Computed values

Within PBEsol, BaPbLaPO6 (F-43m, No. 216) (+2% (001) biaxial strain) is found to have a volume of 13.8 Å³ per atom. NbWSe4 (P-3m1, No. 164) (-1.6% (0001) biaxial strain) was studied in r²SCAN+D3(BJ), where its volume equals 20.7 Å³ per atom. fluorite-type scandium dihydride (Fm-3m, No. 225) (+3% (001) biaxial strain) was studied in PET-OMAD-S (machine-learned potential), where its volume equals 9.1 Å³ per atom. When unstrained ScH2 (Fm-3m) is measured, the volume is 9.12 Å³/atom (diffraction). Rb2K3Cl5 (C2/m, No. 12) was studied in WC, where its volume equals 26.8 Å³ per atom. indium oxide (P-3m1, No. 164) was studied in r2SCAN, where its volume equals 12.3 Å³ per atom. As measured, In2O3 (R-3c) has a volume of 12.61 Å³/atom (diffraction). Within MACE-MPA-0 (machine-learned potential), ZnCdTe2 (P-4m2) is found to have a volume of 33.2 Å³ per atom. Within LDA, FePdAs2Se2 (P21) (at 7.5 GPa) is found to have a volume of 15.9 Å³ per atom. Ti2TaMoSi4 (Pmm2, No. 25) was studied in r2SCAN, where its volume equals 15.0 Å³ per atom. HgPbO3 (R32, No. 155) (+1% (0001) biaxial strain) was studied in PET-OMAD-S (machine-learned potential), where its volume equals 14.6 Å³ per atom. MgCdTe2 (P3m1, No. 156) was studied in SevenNet-l3i5 (machine-learned potential), where its volume equals 35.5 Å³ per atom. Within PBE, AuBiS2 (P3m1, No. 156) is found to have a volume of 28.5 Å³ per atom. Within PBEsol, NaAuCl2 (Amm2, No. 38) is found to have a volume of 21.6 Å³ per atom. Within Stillinger-Weber (force field), Hg4S2SeTe (P3m1, No. 156) is found to have a volume of 27.7 Å³ per atom. silica (Pna2_1, No. 33) (+2.4% [001] uniaxial strain) was studied in PBE+D3(BJ), where its volume equals 14.7 Å³ per atom. In the lab, unstrained SiO2 (P3221) shows a volume of 12.55 Å³/atom (diffraction). Within PBEsol, NaLiMn2O4 (P2, No. 3) (-3% [001] uniaxial strain) is found to have a volume of 9.8 Å³ per atom. CaCl2-type calcium bromide (Pnnm, No. 58) was studied in LDA, where its volume equals 29.8 Å³ per atom. In the lab, it shows a volume of 32.74 Å³/atom (diffraction).